Computed values

crystal  space group  case  method  remark  result  experiment
GeSb2Se4  R3m  sheet, 1 layer  rev-vdW-DF2  doubtful: the gap is so narrow that the bands may be crossed or inverted  calculated band gap 0.08 eV  -
hexagonal-diamond Ge  P63/mmc  (0001) surface, 16.5 Å film, hydrogen-capped  HSE03  -  E_vac − E_CBM 3.83 eV  -
SrRuO₃  #140  -  PBE  -  net magnetization 0.34 μB/atom  SrRuO3 (orthorhombic perovskite, Pnma): saturation moment per atom 0.28 μB
HfNbAl₆(010) slab  #12  9.7 Å slab  PET-MAD-S 1.6 (machine-learned potential)  -  surface energy γ 1.99 J/m^2  -
Ga₃Al₂P₅(112̄0) slab  #160  7.7 Å slab  PBEsol  -  ionization potential (IP) 5.52 eV  -
WMoTe₄  #31  2D sheet, 1L  r2SCAN+rVV10  -  density of states within about 0.2 eV of the Fermi energy 0.135 states/eV per atom  -
Li₂WO₄  #227  Ta atom occupying a W lattice site (Ta_W), 1-in-4 replacement  SCAN  -  total magnetization of the cell 1 μB; maximum site-projected spin moment 0.159 μB  -
Ti₈C₅  #166  N atom occupying a C lattice site (N_C) (site 2 of 3), 1-in-10 replacement  PBE  -  energy of substitution -1.92 eV  -
hcp Cd  P63/mmc  -  PBEsol  -  volume 20.5 Å3/atom  volume 21.59 Å³/atom (diffraction)
W₄NbMoC₆  #8  -  SevenNet-l3i5 (machine-learned potential)  -  bulk elastic modulus 342 GPa  -
Fe₄SbAs  #99  -  rSCAN  -  density of states within about 0.4 eV of the Fermi energy 0.682 states/eV per atom; spin polarisation near the Fermi level -38.82 %; maximum site-projected spin moment 2.740 μB  -
8H-SiC  P63mc  -  HSE06  -  calculated maximum bandgap in the neighbourhood of the Fermi energy 2.690 eV; calculated E_LUMO − E_HOMO 2.690 eV  band gap 2.86 eV (8H, indirect, exciton gap)
InGaAl₂N₄  #8  Ge atom occupying an Al lattice site (Ge_Al) (site 2 of 4), 1-in-8 replacement  r2SCAN  -  energy of substitution 4.34 eV  -
Ti4Fe5CoGa2  Amm2  -  r2SCAN  doubtful  density of states within about 0.4 eV of the Fermi energy 0.550 states/eV per atom; spin polarisation near the Fermi level 0.55 %; maximum site-projected spin moment 2.350 μB  -
Ba3Si4  P42/mnm  neutral Si vacancy (8-fold site), 28-atom cell, Ba-rich  PBEsol  -  defect formation enthalpy ΔHf 0.23 eV  -
NbMoS4  -  sheet  PBE  -  lattice constant a 3.279 Å; lattice parameter b 5.682 Å; avg. NN distance rNN 2.431 Å; height difference Δz between the highest and lowest atoms 3.122 Å; mean Nb–neighbor distance (6 nearest neighbors) 2.463 Å  -
L12-ordered Fe₃Pt(111) slab  -  6.5 Å slab  PBE  -  avg. NN distance rNN 2.630 Å; extent of the slab's atomic coordinates along the surface normal 4.352 Å; min. internuclear distance 2.615 Å  -
rhombohedral Al₄C₃  #166  neutral C antisite on the Al site (C_Al) (4-fold site), -1.5% biaxial strain in the (0001) plane, 28-atom supercell  HSE06  doubtful  calculated maximum bandgap in the neighbourhood of the Fermi energy 0.664 eV; total magnetization of the cell 0.997 μB  undoped Al4C3 (R-3m): band gap 2.3 eV (single crystal, optical absorption)
Sc  -  (111) slab, ca. 8 Å thick, outermost scandium exchanged for zirconium  PBE  -  density of states within about 0.2 eV of the Fermi energy 2.449 states/eV per atom  -
PtCdPb  -  (110) slab, ca. 9 Å thick, outermost cadmium exchanged for silver  revPBE  doubtful  density of states within about 0.2 eV of the Fermi energy 0.490 states/eV per atom  -
rock-salt ScN(110) slab  #225  9.5 Å slab  revPBE  -  ionization potential (IP) 2.79 eV  -
MnFePtNi  #160  -  PBEsol  not the ground state  ΔHf 0.08 eV/atom  -
Mo  -  (001) slab, ca. 8 Å thick, outermost molybdenum exchanged for tungsten  MS2  -  workfunction 4.27 eV  -
TaNbVCN₂  #6  -  PBEsol  -  ΔHf -0.87 eV/atom  -